Crystal & Space group & Case & Functional & Atomic volume [Å3/atom] & lab value \\
\hline
cubic yttrium disilicide & Fm-3m & - & N12 & 21.7 & YSi2 (P6/mmm): volume 17.53 Å³/atom (diffraction) \\
monoclinic Ba3Cu6SiGe2 & C2/m & +2.25% (001) biaxial strain & SevenNet-0 (machine-learned potential) & 22.6 & - \\